Sb substituting for Sn in SnGeO4 [I41md] (25% Sb) was studied in GGA-PBEsol, where its computed HOMO-LUMO gap equals 0.000 eV. A 2D form of WSeTe [P63mc] (3-layer) was studied in PBE+D3(BJ) (remark: doubtful), where its electron affinity (EA) equals 5.0 eV. The (001) surface of GeSiN2O [P21] (19.2 Å film) was studied in GGA-PBEsol, where its computed min. direct gap equals 3.032 eV. Within GGA-PBE, the (111) surface of L12 Rh3Hf (4.5 Å thick film) is found to have an average nearest-neighbour interatomic distance of 2.647 Å, a geometric slab thickness excluding atomic radii of 2.146 Å and a smallest interatomic separation of 2.647 Å. A neutral Si vacancy (site 2 of 7) in Ge3Si7 [Cm] (30-atom cell, Si-rich) was studied in SevenNet-l3i5 (machine-learned potential), where its E_form equals 2.5 eV. Within GGA-PBEsol, the (101) surface of zirconium silicon selenide [P4/nmm] (13.2 Å thick film) is found to have an average nearest-neighbour interatomic distance of 2.648 Å, a geometric slab thickness excluding atomic radii of 12.58 Å and a smallest interatomic separation of 2.453 Å. Within LDA, the Hf_Ti defect in FeB-type titanium monosilicide [Pnma] (25% Hf substitution) is found to have a mean density of states in a window of roughly ±0.4 eV centred on EF of 0.385 states/eV per atom. Within EAM (force field), Ti2CuAl [Pmmm] (remark: doubtful: it relaxed to a cell whose proportions differ from the given one's by over 8%; without LO-TO splitting) is found to have a maximum zone-center phonon frequency (no LO-TO splitting) of 297 cm^-1. ordered Rb0.5K0.5Cl [P4/mmm] was studied in PET-OMat-S (machine-learned potential), where its heat of formation equals -2.1 eV atom⁻¹. Within GGA-PBEsol, Cl substituting for C in Hf2CN [P-1] (1 in 8) (remark: doubtful: it includes the strain energy of another functional's geometry) is found to have a substitutional energy of 2.4 eV. Within PET-OMat-S (machine-learned potential), the (111) surface of L12 Ir3Zr [Pm-3m] (4.6 Å thick film) is found to have a surface energy γ of 2.2 J/m². Within GGA-PBEsol, B1 lanthanum monotelluride is found to have a volume of 33 Å³ per atom. In the lab, LaTe (Fm-3m) shows a volume of 33.11 Å³/atom (diffraction). The (111) surface of cubic silver(I) oxide (10.9 Å thick film) was studied in HSEsol, where its computed band gap equals 1.5 eV. As measured, bulk Ag2O (Pn-3m) has a band gap of 1.2 eV. The neutral V_Al defect (next to 12 Al) in Al3Ag [P4/mmm] (-1% biaxial (001) strain, 32-atom supercell, Ag-rich conditions) was studied in PET-OMat-S (machine-learned potential), where its E_form equals 0.5 eV. The (010) surface of ordered W0.5Mo0.5Si2 [P21/m] (4.6 Å thick film) was studied in PET-OMat-S (machine-learned potential), where its surface energy γ equals 2.0 J/m². Within mBJ, ordered K0.5Na0.5HSe [Pm] is found to have a directionally averaged hole effective mass (harmonic mean) of 1.208 m₀. sodium thioarsenate [P-421c] was studied in GGA-PBE, where its volume equals 23 Å³ per atom. Within PET-MAD-S 1.6 (machine-learned potential), the (110) surface of calcium metavanadate [C2/m] (13.8 Å thick film) is found to have a surface energy γ of 0.6 J/m². The (11-20) surface of ordered Cd0.5Zn0.5Se0.5Te0.5 [R3m] (4.3 Å thick film) was studied in PET-OMat-S (machine-learned potential), where its surface energy γ equals 0.2 J/m². calcite calcium carbonate was studied in r²SCAN, where its static dielectric constant κ equals 8. Measurements on it find a static permittivity of 8 (calcite). The (100) surface of C54 titanium digermanide [Fddd] (3.7 Å thick film) was studied in GGA-PBEsol, where its average nearest-neighbour interatomic distance equals 2.516 Å, its geometric slab thickness excluding atomic radii equals 2.389 Å and its smallest interatomic separation equals 2.443 Å. The (010) surface of Pb3Se2Te [P21/m] (8.8 Å thick film) was studied in GGA-PBE (remark: doubtful: it includes the strain energy of another functional's geometry), where its surface energy γ equals 0.2 J/m². Within GGA-PBEsol, the (110) surface of WTiSi4 [F222] (4.0 Å thick film) is found to have a surface energy γ of 2.2 J/m². The (001) surface of SnCu2Ag [Cmcm] (4.4 Å thick film) was studied in r²SCAN, where its mean density of states in a window of roughly ±0.2 eV centred on EF equals 0.495 states/eV per atom.